Computed values

1. BaSb [C2/m]: sX-LDA calculated Eg 0.00 eV
2. CaSbO₂Cl [P2₁/m, monoclinic], -1% (001) biaxial strain: HSE06 calculated Eg 4.38 eV
3. Ca₂HfZrSbP₃ [Pm, monoclinic]: vdW-DF3-opt2 calculated Eg 0.00 eV
4. HfSnSe4 [Cm]: HSE06+D3(BJ) calculated Eg 1.05 eV
5. Ga₄As₃P [Amm2, orthorhombic]: PBEsol calculated Eg 0.55 eV [measured: Ga4As3P (alloy, F-43m): band gap 1.72 eV (film, photoluminescence)]
6. Hf₄Ir₄Bi₃Sb [P4̄3m, cubic]: PBEsol calculated Eg 0.00 eV
7. B1 magnesium selenide: LAK calculated Eg 2.62 eV [measured: MgSe (zinc blende, F-43m): band gap 4.05 eV (300 K)]
8. Mg₄TeSe₃ [Pm3̄m, cubic]: PBEsol0 calculated Eg 2.61 eV
9. sulfur (S) [C222₁, orthorhombic]: GW (G0W0@r2SCAN) calculated Eg 3.10 eV [measured: S (native sulfur, Fddd): band gap 2.6 eV (approximate)]
10. Pb₂SeTe [R3m, rhombohedral]: r2SCAN+rVV10 calculated Eg 0.60 eV [measured: PbSe0.5Te0.5 (alloy, Fm-3m): band gap 0.3 eV (300 K, optical gap)]
11. Ca₃MgO₄ [Cmmm, orthorhombic], +1.6% [001] uniaxial strain, lateral dimensions fixed: HSE06 calculated Eg 5.58 eV
12. TiIrMgAl [F-43m]: BLYP calculated Eg 0.87 eV
13. NaMoTl₂F₆ [Fm3̄m, cubic]: PBEsol calculated Eg 0.73 eV
14. TiMoRu₂ [Cmcm, orthorhombic]: OFR2 calculated Eg 0.00 eV
15. SnPtS₂Se₂ [Imm2, orthorhombic]: r²SCAN calculated Eg 0.64 eV
16. rocksalt gallium phosphide [Fm3̄m, cubic]: MS2 calculated Eg 0.00 eV [measured: GaP (phase not stated): band gap 2.26 eV (near room temperature)]
17. strontium sulfate (SrSO₄) [I4₁/amd, tetragonal]: HSE06 calculated Eg 7.58 eV
18. Mo2PtNi [Pmm2]: HSE06 calculated Eg 0.00 eV
19. Mg₃Ga₂O₆ [R3m, rhombohedral], -0.8% (0001) biaxial strain: TASK calculated Eg 4.58 eV
20. Hf₂V₂CN₃ [Cmmm, orthorhombic]: HSE06 calculated Eg 0.00 eV
21. L12 Ni₃Sn [Pm3̄m, cubic], +1.6% [001] uniaxial strain, lateral dimensions fixed: HISS calculated Eg 0.00 eV [measured: unstrained Ni3Sn (P63/mmc): band gap 0 eV (a metal, no gap)]
22. Be2SSe [I-42d], at 5 GPa: PBEsol calculated Eg 2.50 eV
23. YTi₃ [P6₃/mmc, hexagonal]: r²SCAN calculated Eg 0.00 eV
24. MoCdInF₆ [P312, trigonal]: GW (G0W0@r2SCAN) calculated Eg 3.96 eV
25. Ti2NbV2Fe [C2/m], -4.5% biaxial strain in the (100) plane, other dimensions held: PBEsol calculated Eg 0.00 eV
26. TlInZnSiTe₄ [I222, orthorhombic]: r2SCANh+SOC calculated Eg 0.55 eV
27. Ba2TiZrO6 [Amm2]: PBEsol calculated Eg 2.74 eV [measured: Ba2TiZrO6 (alloy, Pm-3m): band gap 3.3 eV (diffuse reflectance)]
28. MnPdNi₁₀ [C2/m, monoclinic]: HSEsol calculated Eg 0.00 eV
29. HfZr₂Ru₃ [P4/mmm, tetragonal]: r2SCAN+rVV10 calculated Eg 0.00 eV
30. HfZr₂NbN₄ [Pmm2, orthorhombic]: OFR2 calculated Eg 0.00 eV
31. CuSiAsTe [R3m, rhombohedral]: PBEsol+D3 calculated Eg 0.00 eV
32. TiMo3S4Te4 [P3m1], -1% uniaxial strain along [11-20]: r2SCAN+D3(BJ) calculated Eg 0.00 eV